Calculated properties

[AM05] C15 Ni2Sc: atomic volume = 13.1 Å³/atom [experiment: volume = 13.84 Å³/atom (diffraction)]
[HSE06] 3R-silver gallium oxide: atomic volume = 12.0 Å³/atom [experiment: AgGaO2 (Pna21): volume = 13.59 Å³/atom (293 K, diffraction)]
[PBEsol] Zn5MgSe4Te2 in P31m, #157: atomic volume = 24.8 Å³/atom
[r2SCAN] PdFr2H6 in Fm-3m, #225, pressure: 4 GPa: atomic volume = 17.6 Å³/atom
[HISS] Al6Ti2Y in P6/mmm, #191: atomic volume = 17.3 Å³/atom
[HSE06] CdBe3S3Se in Pmm2: atomic volume = 17.4 Å³/atom
[PET-OMAD-S (machine-learned potential)] InZnMg in P-62m, #189: atomic volume = 19.7 Å³/atom
[PBEsol] SnCaAg2S4 in I-42m, #121: atomic volume = 24.7 Å³/atom
[PBEsol] InWZr2 in P4/mmm, #123: atomic volume = 19.9 Å³/atom
[r2SCAN] Ti3WN2 in Imm2: atomic volume = 12.4 Å³/atom
[HSE06] WZnN2 in P63mc, #186: atomic volume = 10.5 Å³/atom
[HSE06+D3] BaSeSO6 in R3, +0.8% biaxial strain in the (0001) plane: atomic volume = 23.1 Å³/atom
[r2SCAN] AlNbO4 (aluminum niobate) in P2/c, #13: atomic volume = 10.0 Å³/atom
[r2SCAN] MnFeCaP2 in I-4m2, #119: atomic volume = 14.7 Å³/atom
[Stillinger-Weber (force field)] wurtzite zinc sulphide, -1.5% [1-100] uniaxial strain: atomic volume = 19.7 Å³/atom [experiment: unstrained ZnS (P63mc): volume = 19.81 Å³/atom (diffraction)]
[PET-OMat-S (machine-learned potential)] stannite SnCdAg2Se4, (110)-plane biaxial strain: +4.5%: atomic volume = 30.4 Å³/atom
[PET-MAD-S 1.6 (machine-learned potential)] AuCuRh8 in P4/m, #83: atomic volume = 13.9 Å³/atom
[PBEsol] Ga2CaSb2O7 in R32, #155: atomic volume = 15.7 Å³/atom
[HSE06] Lu4O4H3F in Pm, #6: atomic volume = 12.0 Å³/atom
[PBEsol] Ti4S3O3 in C2, #5: atomic volume = 13.9 Å³/atom
[HSE06] GaSb in Cmc21: atomic volume = 28.9 Å³/atom
[PBEsol+D4] MgRbH2F in P4/mmm, #123, +0.75% [110] uniaxial strain: atomic volume = 13.4 Å³/atom
[MS2] CdSe in Fm-3m, -1.2% biaxial strain in the (110) plane: atomic volume = 22.4 Å³/atom [experiment: unstrained CdSe (P63mc): volume = 28.05 Å³/atom (diffraction)]
[PET-OMat-S (machine-learned potential)] NaCl-type magnesium selenide: atomic volume = 20.9 Å³/atom